DFT results

orthorhombic Sn8AuPt in C222, orthorhombic
functional: DFT-PBEsol
cell volume per atom: 24 Å^3/atom

trigonal Pb2Ag5O6 in P-31m, trigonal
functional: DFT-PBE
DOS within ~0.4 eV of EF: 0.104 states/eV per atom

orthorhombic Al5GaAs6 in Pmm2, orthorhombic
functional: DFT-r2SCAN
a: 4.016 angstrom
b: 12.05 angstrom
lattice constant c: 5.669 angstrom

tetragonal zircon bismuth orthovanadate
functional: GLLB-SC
calculated energy gap: 3.7 eV

tetragonal ordered SnSe0.5S0.5 in P4/mmm, tetragonal
functional: DFT-HSE06
remark: doubtful: it includes the strain energy of another functional's geometry
ΔE_mix vs. Fm-3m SnSe and Fm-3m SnS: 12.64 meV per atom

wurtzite magnesium monoxide (10-10) in P63mc, hexagonal, 11.4 Å slab
functional: HSE06@PBE
CBM depth below vacuum: 2.2 eV
experiment: MgO (Fm-3m): electron affinity = 1 eV

trigonal TaSiC2 in P3m1, trigonal, Nb_Ta (site 1 of 2), 1/8 substitution
functional: vdW-DF-cx
DOS within ~0.4 eV of EF: 0.256 states/eV per atom

Sr2CuO4 in I4/mmm
functional: DFT (LDA)
remark: doubtful
DOS within ~0.2 eV of EF: 0.330 states/eV per atom

Ti4MoW3C4N4 in P3m1
functional: MACE-MPA-0 (machine-learned potential)
arithmetic mean of the Voigt and Reuss shear moduli: 72.90 GPa
modulus of elasticity (Hill average): 201.8 GPa
stiffness matrix element C11: 490.4 GPa
stiffness matrix element C12: 194.3 GPa
stiffness matrix element C13: 181.2 GPa
stiffness matrix element C33: 520.8 GPa

monoclinic indium(II) telluride (010) in C2/m, monoclinic, 6.7 Å slab
functional: PET-MAD-S 1.6+D3(BJ) (machine-learned potential)
surface energy σ: 0.6 J/m^2

orthorhombic Ni3Co2Gd in Cmmm, orthorhombic
functional: PET-OMat-S (machine-learned potential)
remark: not the ground state
bulk modulus K: 135 GPa

Na4TeO5 in P-1
functional: DFT-PBE
a: 5.774 angstrom
b: 5.816 angstrom
lattice constant c: 8.633 angstrom
ρ: 3.881 g/cm^3
avg. NN distance rNN: 2.114 angstrom
average distance between Te and its 6 nearest neighbours: 1.996 angstrom
experiment: a = 5.563, b = 5.714, c = 8.462 Å (on the paper's own axes)

Mo4S3Se5 in P3m1, Sc substituting for Mo (site 2 of 4), 1 in 12
functional: r2SCAN+D3(BJ)
substitution energy: -0.3 eV

tetragonal hafnium dioxide (100), 3.6 Å slab
functional: DFT-PBE
calculated minimum direct band gap: 3.949 eV
experiment: bulk HfO2 (phase not stated): smallest direct gap = 5.9 eV

tetragonal BiBaO2Br (100) in I4mm, tetragonal, 6.1 Å slab
functional: SCAN
remark: doubtful: it includes the strain energy of another functional's geometry
surface energy σ: 0.8 J/m^2

vanadium(IV) oxide(R), (001)-oriented surface, 5.7 Å slab
functional: CHGNet 0.3.0 (machine-learned potential)
surface energy σ: 0.6 J/m^2